Compound & Space group & Case & Functional & Remark & Result & experiment \\
\hline
L10 CrPt & P4/mmm & - & r2SCAN & - & total magnetic moment per atom 0.0 μ_B/atom & - \\
hexagonal Dy$_2$MnIr$_3$ & P6$_3$/mmc & - & r²SCAN, from the Fermi surface & - & average plasma frequency 1.69 eV & - \\
Li2BeSiO4 & Pc & - & r2SCAN & - & average volume per atom 9 Å^3/atom & volume 8.88 Å³/atom (diffraction) \\
perovskite calcium zirconium sulfide & - & - & HSE06 & - & total magnetic moment per atom 0.0 μ_B/atom & - \\
tetragonal Ta$_8$Ag & I4/mmm & - & r2SCAN & - & average volume per atom 18 Å^3/atom & - \\
orthorhombic Mn$_3$RuAl$_4$ & Pmma & (011) surface & r2SCAN & - & specific surface energy 2.0 J/m^2 & - \\
tetragonal CaMg$_8$Hg$_3$Zn$_4$S$_{16}$ & I-4m2 & (001) surface & r2SCAN & - & specific surface energy 0.7 J/m^2 & - \\
tetragonal Sc$_4$As$_2$O & I4/mmm & (211) surface & r²SCAN+rVV10 & - & specific surface energy 1.1 J/m^2 & - \\
rhombohedral ZnMnGe$_2$O$_6$ & R3 & - & HSE06 & - & theoretical band gap E$_g$ 3.1 eV & - \\
Ir2AsO6 & C2/m & - & r²SCAN+rVV10 & the magnetic order is undecided & total magnetic moment per atom 0.1 μ_B/atom & - \\
orthorhombic Ag$_2$CdSiS$_4$ & Pmn2$_1$ & - & r2SCAN & - & crystal density 4.53 g/cm3; decomposition energy ΔE$_d$ (compound minus competing phases) -13 meV atom⁻¹; atomisation energy per atom 3.48 eV per atom & - \\
Co2MnGa & P4/mmm & (111) surface, slab: large & RPBE & - & H adsorption energy (RPBE) -0.62 eV; S adsorption energy (RPBE) -1.82 eV; RPBE adsorption energy difference E$_{ads}$(H) − E$_{ads}$(S) 1.20 eV & - \\
triclinic Sr$_7$MgAl$_{16}$Si$_{16}$O$_{64}$ & P1 & no spin & r2SCAN & - & E$_{form}$ -3.2 eV per atom & - \\
monoclinic Mg$_2$Si$_2$As$_3$P & C2 & - & r2SCAN & - & r2SCAN electronic dielectric constant 8.46 & - \\
orthorhombic zirconia (ZrO$_2$) & Pca2$_1$ & - & SCAN & - & crystal density 6.00 g/cm3 & ZrO2 (phase not stated): density 6.1 g/cm³ (structural zirconia ceramic) \\
orthorhombic La(CN$_2$)F & Cmcm & (011) surface & r2SCAN & - & specific surface energy 0.8 J/m^2 & - \\